First-principles data

Calculations on the (001) surface of NaCaIr2O6 (Pmmn) with r2SCAN yield an E_ad (intact H₂, r2SCAN) of -0.12 eV.
With r2SCAN+rVV10, we obtain for Nb3 S4 (P6₃/m) an E_form of -1.31 eV atom⁻¹.
With r2SCAN, we obtain for BaMgAl (P4/nmm) a volume per atom of 32.6 Å³/atom.
With HSE06, we obtain for Cs3Ga2(NH3)(NH2)F8 (P1) an E_form of -1.94 eV atom⁻¹.
Calculations on Ca1 Mg2 Sc3 (P6̄m2) with r2SCAN+rVV10 yield a mass per unit volume of 2.34 g cm⁻³, a cohesive energy of 3.00 eV atom⁻¹ and a DOS at E_F of 0.812 per eV per atom.
With r2SCAN+rVV10, we obtain for Ir3 K1 Si3 Th1 (P4/nmm) a compression modulus of 35 GPa.
With HSE06, we obtain for BiAsO4 (I41/a) a volume per atom of 12.6 Å³/atom. In experiments on it, the volume is 12.58 Å³/atom (diffraction).
Calculations on I7 Rb3 Zr2 (P2/m) with r2SCAN+rVV10 yield an E_form of -1.36 eV atom⁻¹.
With HSE06, we obtain for B3 Cs2 N3 O1 (P321) a calculated bandgap of 1.47 eV.
Calculations on Cu1 Nb1 O1 Rb1 Te3 Tl1 (P2₁/c) with HSE06 yield a calculated bandgap of 1.86 eV.
Calculations on Li7Zr16N24 (Pmmm) with r2SCAN yield a compression modulus of 187 GPa.
Calculations on Hg2 In3 S12 Sc1 Sn2 (C2/m) with r2SCAN+rVV10 yield a volume per atom of 23.4 Å³/atom.